Calculations on ordered Si0.5Sn0.5 [Cm] with PBEsol yield an E_form of 0.13 eV/atom. Calculations on a sheet of Ge2SeTe [P21/m] (1 layer) with HSE06@PBE yield an IP of 4.38 eV. Calculations on the (11-20) surface plane of ordered Ga0.5Al0.5N [P3m1] (6.3 Å slab) with PBEsol yield an electron affinity of 3.65 eV. Calculations on C2 N3 Zr5 [C2/m] with r2SCAN yield an electronic density of states near the Fermi level (within about 0.2 eV) of 0.261 states/eV per atom. Calculations on the (010) surface plane of Sn3 Te2 [P21/m] (4.0 Å slab) with PBE yield an electron affinity of 4.34 eV. With PBEsol, we obtain for zabuyelite (Li2CO3) [C2/c] a calculated E_gap of 5.01 eV. When it is measured, the optical gap is 7.5 eV (roughly, between 7.1 and 7.6 eV by the onset's assumed shape, at 295 K, by reflection electron energy loss spectroscopy). With PBE+D3(BJ), we obtain for Bi_Se in 2H-WSe2 [P63/mmc] (1 out of 16) a cell length a of 3.281 angstrom, a lattice parameter c of 13.00 angstrom, an average distance from the impurity site to the 3 nearest atoms of 2.863 angstrom and a change in cell volume per atom of 1.990 %. Calculations on the (11-20) surface plane of α-GeTe [R3m] (10.4 Å slab) with optB88-vdW yield an electron affinity of 4.17 eV. As measured, GeTe (R3m) has an electron affinity of 4.2 eV (2e+20 carriers per cm³, from Al-Al2O3-GeTe junction, tunnelling). Calculations on an atomically thin sheet of Ge1 Sb2 Se1 Te3 [Cm] (1-layer-thick film) with r2SCAN+rVV10 (remark: doubtful: it includes the strain energy of another functional's geometry) yield an E_form of -0.09 eV/atom. With LDA, we obtain for the (001) surface of FeB-type LaSi [Pnma] (5.9 Å film) an average nearest-neighbour interatomic distance of 2.679 angstrom, an extent of the slab's atomic coordinates along the surface normal of 4.301 angstrom and a minimum distance between any two atoms of 2.446 angstrom. Calculations on Bi_Te (site 1 of 3) in Cd5 Hg2 Se1 Te6 [Imm2] (1 out of 12) with r2SCAN yield a cell length a of 4.548 angstrom, a unit cell dimension b of 32.31 angstrom, a lattice parameter c of 6.570 angstrom, an average distance from the impurity site to the 4 nearest atoms of 2.852 angstrom and a change in cell volume per atom of 0.404 %. With PBE, we obtain for C5 Ta4 Zr1 [Immm] a volume per atom of 11.5 Å³ per atom.